| Crystal | Space group | Case | Method | Remark | Result | expt. |
|---|---|---|---|---|---|---|
| rhombohedral Na3Sn2ClF6 | R-3c, No. 167 | at the r²SCAN equilibrium geometry | an optimally tuned hybrid with spin-orbit coupling | - | theoretical band gap 5.83 eV | optical gap 3.88 eV (UV-vis-NIR diffuse reflectance edge) |
| senarmontite (Sb2O3) | - | - | optB88-vdW | - | theoretical least direct gap 3.36 eV | Sb2O3 (orthorhombic, Pccn): optical gap 3.3 eV |
| rock-salt YbSe | Fm-3m | - | RPBE | - | energy of formation -1.83 eV per atom | formation enthalpy -443.9 kJ/mol (298 K, mean of second and third law, EuSe thermal functions used, Knudsen weight loss) |
| monoclinic K3CdB5O10 | P2_1/c, No. 14 | at the r²SCAN equilibrium geometry | LC-ωPBE | - | theoretical band gap 11.35 eV | - |
| LBO (LiB3O5) | Pna21 | on the r2SCAN structure | B3LYP | - | theoretical band gap 8.68 eV | band gap 7.75 eV (298 K, direct) |
| NaMnF3 | Pnma | - | LAK | in its own antiferromagnetic order | net moment 0.00 μB per atom | - |
| orthorhombic Cs2MgGe3Se8 | P2_12_12_1, No. 19 | - | DFT-r2SCAN | - | lattice constant a 7.751 Å; lattice constant b 13.201 Å; lattice constant c 17.919 Å | a = 7.663, b = 12.724, c = 17.772 Å (293 K, diffraction, on the paper's own axes) |
| L12 HfRh3 | - | - | DFT-PBE | - | lattice constant a 3.946 Å | a = 3.912 Å (experimental value quoted from earlier work) |
| cubic BN | F-43m, No. 216 | - | rVV10 | - | energy of formation -1.22 eV per atom | formation enthalpy -266.8 kJ/mol (cubic (c-BN), 298 K, fluorine combustion calorimetry) |
| anglesite (PbSO4) | Pnma | - | HSE06, corrected for spin-orbit coupling | - | energy of formation -1.42 eV per atom | formation enthalpy -920 kJ/mol (orthorhombic) |
| FeSi-type RuGe | - | - | DFT-r2SCAN | - | cohesive energy 5.34 eV per atom | - |
| bertrandite Be4Si2O7(OH)2 | - | - | B3LYP | - | bulk modulus 86 GPa | bulk modulus 70 GPa (bertrandite, single crystal, isothermal, static compression) |
| hexagonal CuS | - | - | PBE+D3 | - | lattice constant a 3.753 Å; lattice constant c 16.215 Å | a = 3.792, c = 16.34 Å (covellite) |
| BeBr2 | Ibam | - | DFT-PBE | - | energy of formation -1.04 eV per atom | formation enthalpy -88 kcal/mol |
| zircon-type HoVO4 | - | - | RPBE | - | isotropic shear modulus 47.9 GPa; isotropic Young's modulus 127 GPa; isotropic Poisson's ratio 0.320; elastic constant C11 205 GPa; elastic constant C12 39.7 GPa; elastic constant C13 77.8 GPa | C11 246.4 GPa |
| wurtzite ZnS | - | - | revTPSS | - | elastic constant C33 136 GPa; elastic constant C44 25.9 GPa; elastic constant C66 30.0 GPa | C33 138 GPa (single crystal, ultrasonic), C44 28.6 GPa, C66 32.4 GPa |
| rock-salt ZrC | - | - | LAK | - | theoretical band gap 0.00 eV | - |
| triclinic Cs2In2(Te4O10)(TeO3)2 | P-1, No. 2 | at the r²SCAN equilibrium geometry | evGW0 | - | theoretical least direct gap 5.51 eV | - |
| rock-salt HfN | - | - | HSE06+D3 | - | lattice constant a 4.480 Å | a = 4.52 Å (experimental value quoted from Structure Reports) |
| tetragonal SrC2 | - | - | revPBE | - | volume 19.9 Å³ per atom | volume 19.09 Å³/atom (diffraction) |
| cubic UAl3 | Pm-3m, No. 221 | - | DFT-HSE06 | in its own antiferromagnetic order | net moment 0.00 μB per atom | - |
| cubic YAg | Pm-3m, No. 221 | - | MS2 | - | energy of formation -0.33 eV per atom | formation enthalpy -53.6 kJ/mol |
| rhombohedral RbTi2(PO4)3 | R-3c, No. 167 | - | DFT-PBE | - | isotropic shear modulus 57.0 GPa; isotropic Young's modulus 147 GPa; isotropic Poisson's ratio 0.287; elastic constant C11 164 GPa; elastic constant C12 66.0 GPa; elastic constant C13 95.4 GPa | - |
| wolframite-type MgWO4 | P2/c, No. 13 | - | r²SCAN, Reuss's bound at 300 K | - | bulk modulus 141 GPa | bulk modulus 144 GPa (single crystal, high-pressure single-crystal diffraction of Macavei and Schulz) |
| CdI2-type ZrSe2 | - | r2SCAN+rVV10 optimized structure | evGW0 | - | theoretical band gap 1.30 eV | band gap 1.2 eV |
| η-AuSn4 | Ccce, No. 68 | - | r²SCAN0 | - | volume 25.0 Å³ per atom | AuSn4 (Aea2): volume 24.84 Å³/atom (diffraction) |
| tetragonal Cd3As2 | I4_1/acd, No. 142 | - | DFT-r2SCAN | - | theoretical band gap 0.00 eV | optical gap 0.08 eV (5 K, infrared reflectivity) |
| LiAlO2 | P41212 | - | DFT-PBE | - | volume 10.7 Å³ per atom | volume 10.43 Å³/atom (345 K, diffraction) |
| sillenite Bi12TiO20 | - | - | DFT (LDA) | - | volume 15.2 Å³ per atom | volume 16.09 Å³/atom (293 K, diffraction) |
| β-NaFeO2-type LiInS2 | - | at the r²SCAN equilibrium geometry | G₀W₀@r²SCAN | - | theoretical band gap 3.90 eV | band gap 3.57 eV (orthorhombic) |
| Heusler Ru2MnGa | - | - | r²SCAN+D3 | - | spin moment of Mn 2.97 μB | - |
| omeiite (OsAs2) | Pnnm | - | DFT-PBE | - | theoretical least direct gap 0.89 eV | - |